First-principles data

Formula & Space group & Case & Functional & Remark & Result & experiment \\
\hline
tetragonal BaCu$_{3}$Ga$_{4}$ & P4/mmm & - & PBEsol & - & DOS within ~0.4 eV of E$_{F}$ 0.431 states/eV per atom & - \\
monoclinic YSc$_{2}$Al$_{3}$N$_{6}$ & P2/m & - & PET-MAD-S 1.6 (machine-learned potential) & - & G$_{Hill}$ 138.5 GPa; Hill-averaged Young's modulus 329.4 GPa; highest Γ-point phonon frequency of the simulation cell 756.4 1/cm; Poisson's ratio (Voigt–Reuss–Hill average) 0.189; v$_{L}$ (polycrystal) 9.109 km s⁻¹; v$_{t}$ (polycrystal) 5.639 km s⁻¹ & - \\
orthorhombic SrZrGaSb & Amm2 & - & PET-MAD-S 1.6 (machine-learned potential) & - & volume per atom 27.2 Å3/atom & - \\
ScAlN2 & Cm & (010) surface, 5.1 Å film & PBEsol & doubtful: it includes the strain energy of another functional's geometry & E$_{surf}$ 1.97 J m-2 & - \\
trigonal ordered Ge$_{0.875}$Si$_{0.125}$ & P3m1 & neutral vacant Ge site (Va$_\text{Ge}$) (site 2 of 7), 32-atom cell & mBJ & doubtful & total spin magnetic moment of the cell 0.000 μ_B & - \\
BaFe2P2 & I4/mmm & - & LDA & - & DOS within ~0.2 eV of E$_{F}$ 0.495 states/eV per atom & - \\
CuPt-ordered In$_{0.5}$Ga$_{0.5}$Sb & R3m & neutral vacant Sb site (Va$_\text{Sb}$) (next to 1 Ga and 3 In), 28-atom cell, from the pure elements & PET-MAD-S 1.6 (machine-learned potential) & - & formation enthalpy 2.03 eV & - \\
L10 PtPd & - & (110) surface, 13.6 Å film & PBE & doubtful: it includes the strain energy of another functional's geometry & E$_{surf}$ 1.68 J m-2 & - \\
NbMoN2 & P-6m2 & C substituting for N (next to 3 Mo and 3 Nb), 25% C & PBE & - & DOS within ~0.4 eV of E$_{F}$ 0.296 states/eV per atom & - \\
ordered In₀.₂Ga₀.₂Al₀.₆As & Imm2 & - & PBEsol & - & lowest zone-center optical phonon frequency (negative if imaginary) 50.81 1/cm & - \\
B4P3N & Pm-3m & - & MACE-MPA-0 (machine-learned potential) & - & volume per atom 9.6 Å3/atom & - \\
MoNbS2Se2 & P-6m2 & Cl substituting for Se, 1 in 8 & PBE+D3(BJ) & - & a-axis lattice constant 3.267 Å; lattice constant c 12.36 Å; avg. dopant–NN distance (3 neighbors) 2.527 Å; volumetric strain based on volume per atom -0.447 % & - \\
In3GaAs4 & R3m & Sb substituting for As (site 4 of 4), 1 in 16 & PBEsol & - & substitution energy 0.57 eV & - \\
C40 tantalum digermanide & - & (0001) surface, 6.7 Å film & MACE-MPA-0 (machine-learned potential) & - & E$_{surf}$ 1.51 J m-2 & - \\
Fe5Ni & Cmmm & (010) surface, 3.9 Å film & PBE & - & calculated E$_{g}$ 0.00 eV & - \\
orthorhombic silver sesquioxide & Fdd2 & (010) surface, 6.5 Å film & PBE & - & E$_{surf}$ 0.95 J m-2 & - \\
TaNO & C2/m & (100) surface, 12.4 Å film & rSCAN & - & E$_{vac}$ − E$_{CBM}$ 4.61 eV & - \\
monoclinic MoSeTe & P2$_{1}$/m & nanosheet, 1 layer & LDA & - & DOS within ~0.2 eV of E$_{F}$ 0.323 states/eV per atom & - \\
tetragonal Ca$_{4}$P$_{2}$O & I4/mmm & (100) surface, 6.8 Å film & PBE+D3(BJ) & - & calculated E$_{g}$ 0.00 eV & - \\
zircon-type BTaO$_{4}$ & - & (110) surface, 13.2 Å film & PBE & doubtful: it includes the strain energy of another functional's geometry & E$_{surf}$ 1.40 J m-2 & - \\
monoclinic ScCu$_{2}$InO$_{4}$ & P2/m & neutral In-on-Sc antisite (In$_\text{Sc}$), 32-atom cell, from the pure elements & PBE & - & formation enthalpy 4.87 eV & - \\
IrO2 & P42/mnm & (100) surface, 17.9 Å film & PBE & doubtful: it includes the strain energy of another functional's geometry & E$_{surf}$ 1.89 J m-2 & - \\
orthorhombic AuAlSe$_{2}$ & Pmn2$_{1}$ & nanosheet, 4 layers & HSE06@PBE & - & calculated smallest valence-to-conduction band gap at the same k-point 1.053 eV & - \\
rock-salt NaBr & Fm-3m & - & LDA & - & volume per atom 24.1 Å3/atom & volume 26.64 Å³/atom (diffraction) \\
cubic NiCu$_{2}$ & Fm$\bar{3}$m & (111) surface, 15.9 Å film & PBEsol & - & calculated E$_{g}$ 0.00 eV & - \\
rhombohedral boron subphosphide & R$\bar{3}$m & neutral vacant B site (Va$_\text{B}$) (next to 6 B), 28-atom cell & r²SCAN & - & calculated widest band gap in the vicinity of the Fermi level 0.739 eV; calculated E$_{gap}$ (HOMO-LUMO) 0.000 eV & undoped B6P (boron carbide type, R-3m): band gap 3.3 eV (300 K, indirect, E perpendicular to c, optical absorption) \\
InAlAs2 & P-3m1 & (10-10) surface, 13.3 Å film & PBEsol+D3(BJ) & doubtful: it includes the strain energy of another functional's geometry & E$_{surf}$ 1.11 J m-2 & - \\
rhombohedral yttrium monoaluminate & R$\bar{3}$c & (11$\bar{2}$0) surface, 10.6 Å film & WC & - & E$_{vac}$ − E$_{CBM}$ 2.32 eV & - \\
triclinic K$_{8}$TiPbO$_{8}$ & P1 & - & AM05 & - & formation energy from the elements -1.80 eV per atom & - \\
monoclinic ordered AlP$_{0.5}$As$_{0.5}$ & Cm & (010) surface, 4.0 Å film & r²SCAN & - & IP 6.09 eV & - \\
cubic gallium mononitride & - & (110) surface, 11.3 Å film & Stillinger-Weber (force field) & - & E$_{surf}$ 2.42 J m-2 & - \\
LiF & Fm-3m & Zn substituting for Li, 1 in 27 & PBE0+D3(BJ) & - & calculated widest band gap in the vicinity of the Fermi level 6.822 eV; calculated E$_{gap}$ (HOMO-LUMO) 2.376 eV; total spin magnetic moment of the cell 1 μ_B; largest on-site spin moment 0.233 μ_B & undoped LiF (Fm-3m): band gap 13.6 eV (direct, at zone centre) \\